Calculations on Ge substituting for Si in ZnSiPAs (Cc) (1 in 8) with HSE06@PBE yield a calculated max. energy gap near E_F of 1.804 eV and a calculated HOMO-LUMO energy gap ΔE_HL of 1.804 eV.

Calculations on bismuth incorporated on the sulfur sublattice (Bi_S) (next to 3 Ti) in trigonal TiSnS₄ (titanium tin sulfide) (P3̄m1) (doped at 1 in 16, biaxially strained by -1.2% in the (0001) plane) with GGA-PBE yield a calculated max. energy gap near E_F of 0.216 eV and a calculated HOMO-LUMO energy gap ΔE_HL of 0.000 eV.

With GGA-PBE, we obtain for a neutral Sb-on-Bi antisite (site 3 of 3) in a sheet of Bi3SbTe6 (20-atom cell) (remark: doubtful) a calculated max. energy gap near E_F of 0.747 eV.

With LDA, we obtain for a neutral zirconium monovacancy (V_Zr) in anatase-type zirconia (I4₁/amd) (calculated in a cell of 30 atoms) a calculated max. energy gap near E_F of 3.493 eV and a calculated HOMO-LUMO energy gap ΔE_HL of 0.165 eV. Experiment gives undoped ZrO2 (P21/c) a band gap of 5.5 eV.

With HSE06@PBE, we obtain for GaAl2N3 (P3m1) a calculated max. energy gap near E_F of 4.330 eV and a calculated HOMO-LUMO energy gap ΔE_HL of 4.330 eV. In experiments on GaAl2N3 (alloy, P63mc), the band gap is 4.87 eV (film, optical transmittance and reflectance).

With HSE06+D3(BJ)-ATM, we obtain for niobium incorporated on the titanium sublattice (Nb_Ti) in monoclinic ordered Hf₀.₅Ti₀.₅Cl₄ (P2) (1 out of 4) a calculated max. energy gap near E_F of 2.211 eV, a calculated HOMO-LUMO energy gap ΔE_HL of 1.406 eV, a total spin moment m_s of the cell of 1 μ_B and a maximum local spin moment of 0.577 μ_B.

With PBE0, we obtain for pre-perovskite PbTiO3 (I4/m) a calculated max. energy gap near E_F of 4.389 eV and a calculated HOMO-LUMO energy gap ΔE_HL of 4.389 eV.

Calculations on a neutral S vacancy (site 1 of 3) in Cd6S3Se2Te (Cm) (36-atom cell) with HSE06 yield a calculated max. energy gap near E_F of 1.937 eV and a calculated HOMO-LUMO energy gap ΔE_HL of 1.937 eV.

With PBEsol+U, we obtain for ZrTi3O8 (Cm) a calculated max. energy gap near E_F of 2.682 eV and a calculated HOMO-LUMO energy gap ΔE_HL of 2.682 eV.

Calculations on a neutral scandium monovacancy (V_Sc) in trigonal ordered Sc₀.₅Al₀.₅N (P3m1) (calculated in a cell of 36 atoms) with PBEsol0 yield a calculated max. energy gap near E_F of 2.325 eV, a calculated HOMO-LUMO energy gap ΔE_HL of 1.655 eV, a total spin moment m_s of the cell of 3 μ_B and a maximum local spin moment of 0.558 μ_B.

With GGA-PBE, we obtain for Al substituting for Ti in MgB2TiO6 (R-3) (1 in 4) a calculated max. energy gap near E_F of 2.737 eV and a calculated HOMO-LUMO energy gap ΔE_HL of 0.000 eV.

With r2SCAN+D4, we obtain for a neutral sodium monovacancy (V_Na) in thenardite (sodium sulfate) (Fddd) (calculated in a cell of 42 atoms) a calculated max. energy gap near E_F of 6.079 eV and a calculated HOMO-LUMO energy gap ΔE_HL of 0.000 eV.

Calculations on antimony incorporated on the tin sublattice (Sb_Sn) (site 2 of 2) in monoclinic ordered Sn₀.₅Si₀.₅O₂ (P2) (1 out of 6) with HSE06@PBE yield a calculated max. energy gap near E_F of 1.957 eV, a calculated HOMO-LUMO energy gap ΔE_HL of 1.475 eV, a total spin moment m_s of the cell of 1 μ_B and a maximum local spin moment of 0.176 μ_B.

Calculations on a neutral hydrogen interstitial defect (Hᵢ) in 2H-molybdenum disulfide (+2.4% biaxial strain in the (0001) plane, 24-atom supercell) with PBE+D3(BJ) yield a calculated max. energy gap near E_F of 0.307 eV and a calculated HOMO-LUMO energy gap ΔE_HL of 0.000 eV.

With PBE+D3(BJ), we obtain for a neutral sulfur monovacancy (V_S) (site 4 of 7) in trigonal ordered W₀.₇₅Mo₀.₂₅S₁.₇₅Se₀.₂₅ (P3m1) (calculated in a cell of 48 atoms) a calculated max. energy gap near E_F of 0.389 eV and a calculated HOMO-LUMO energy gap ΔE_HL of 0.389 eV.

With GGA-PBEsol, we obtain for a neutral nitrogen monovacancy (V_N) (site 3 of 4) in monoclinic SiGe₂N₄ (P2₁/m) (calculated in a cell of 28 atoms) a calculated max. energy gap near E_F of 0.741 eV and a calculated HOMO-LUMO energy gap ΔE_HL of 0.000 eV.

Calculations on cerium incorporated on the aluminum sublattice (Ce_Al) in rhombohedral GaAlO₃ (gallium aluminum oxide) (R32) (1 out of 8) with HSE06 yield a calculated max. energy gap near E_F of 3.329 eV, a calculated HOMO-LUMO energy gap ΔE_HL of 1.768 eV, a total spin moment m_s of the cell of 1 μ_B and a maximum local spin moment of 0.890 μ_B. Experimentally, GaAlO3 (alloy, R-3c) has a band gap of 6.45 eV (film, XPS energy-loss onset).

With HSE06@PBE, we obtain for silicon incorporated on the bismuth sublattice (Si_Bi) in rhombohedral BiSbBr₆ (R3) (1 out of 4) a calculated max. energy gap near E_F of 1.225 eV, a calculated HOMO-LUMO energy gap ΔE_HL of 0.980 eV and a maximum local spin moment of 0.252 μ_B.

With LDA, we obtain for CsCl (Cmmm) (under -3% of biaxial strain in the (110) plane) a calculated max. energy gap near E_F of 4.806 eV and a calculated HOMO-LUMO energy gap ΔE_HL of 4.806 eV. Experiment gives unstrained CsCl (CsCl type, Pm-3m) a band gap of 8.3 eV (mostly low-temperature values).

Calculations on tellurium incorporated on the antimony sublattice (Te_Sb) (next to 2 Al and 2 Ga) in orthorhombic AlGa₂AsSb₂ (Cmc2₁) (Te doping level: 25%) with r²SCAN yield a calculated max. energy gap near E_F of 0.345 eV and a calculated HOMO-LUMO energy gap ΔE_HL of 0.000 eV.

With PBE0@PBE, we obtain for S substituting for Se (6-fold site) in a sheet of LiSbSe2 (1 in 16) a calculated max. energy gap near E_F of 0.549 eV and a calculated HOMO-LUMO energy gap ΔE_HL of 0.549 eV.

With HSE06@PBE, we obtain for gallium incorporated on the zinc sublattice (Ga_Zn) in tetragonal Cs₃ZnBr₅ (cesium zinc bromide) (I4/mcm) (1 out of 4) a calculated max. energy gap near E_F of 2.519 eV, a calculated HOMO-LUMO energy gap ΔE_HL of 1.004 eV, a total spin moment m_s of the cell of 1 μ_B and a maximum local spin moment of 0.263 μ_B.

Calculations on titanium incorporated on the scandium sublattice (Ti_Sc) (site 2 of 2) in tetragonal YSc₂InN₄ (yttrium scandium indium nitride) (I4̄m2) (Ti doping level: 25%) with GGA-PBEsol yield a calculated max. energy gap near E_F of 0.415 eV and a calculated HOMO-LUMO energy gap ΔE_HL of 0.000 eV.

With mBJ, we obtain for phenacite-type germanium nitride a calculated max. energy gap near E_F of 3.621 eV and a calculated HOMO-LUMO energy gap ΔE_HL of 3.621 eV.

With r²SCAN, we obtain for a neutral silver monovacancy (V_Ag) (site 2 of 2) in tetragonal ordered AgAl₀.₅Ga₀.₅Te₂ (I4̄) (calculated in a cell of 32 atoms) a calculated max. energy gap near E_F of 1.288 eV and a calculated HOMO-LUMO energy gap ΔE_HL of 0.000 eV.

Calculations on a neutral lithium interstitial defect (Liᵢ) in zinc-blende Si₀.₅Sn₀.₅ (calculated in a cell of 32 atoms) with GGA-PBE yield a calculated max. energy gap near E_F of 0.556 eV and a calculated HOMO-LUMO energy gap ΔE_HL of 0.000 eV.

With HSE06@PBE, we obtain for antimony incorporated on the arsenic sublattice (Sb_As) (next to 1 Al and 3 Ga) in trigonal GaAl₂As₃ (gallium aluminum arsenide) (P3m1) (1 out of 12) a calculated max. energy gap near E_F of 1.627 eV and a calculated HOMO-LUMO energy gap ΔE_HL of 1.627 eV.

With HSE06@PBE, we obtain for Rb substituting for K in K2LiAgS2 (P-4m2) (1 in 8) a calculated max. energy gap near E_F of 2.410 eV and a calculated HOMO-LUMO energy gap ΔE_HL of 2.410 eV.

Calculations on a neutral lithium interstitial defect (Liᵢ) in monoclinic Ga₂AlAs₃ (gallium aluminum arsenide) (Cm) (-1% biaxial strain in the (001) plane, 30-atom supercell) with revPBE yield a calculated max. energy gap near E_F of 1.029 eV and a calculated HOMO-LUMO energy gap ΔE_HL of 0.000 eV.

Calculations on indium incorporated on the cadmium sublattice (In_Cd) (site 2 of 2) in monoclinic ordered Mg₀.₅Cd₀.₅Se₀.₂₅Te₀.₇₅ (Cm) (In doping level: 12.5%) with LDA (remark: doubtful: the cell isn't fully relaxed) yield a calculated max. energy gap near E_F of 0.717 eV and a calculated HOMO-LUMO energy gap ΔE_HL of 0.000 eV.

Calculations on tetragonal Zn₃SeTe₂ (I4̄m2) with PBE+D3(BJ) yield a calculated max. energy gap near E_F of 1.103 eV and a calculated HOMO-LUMO energy gap ΔE_HL of 1.103 eV.

With GGA-PBEsol, we obtain for tetragonal ZnBaAsF (P4/nmm) a calculated max. energy gap near E_F of 0.219 eV and a calculated HOMO-LUMO energy gap ΔE_HL of 0.219 eV.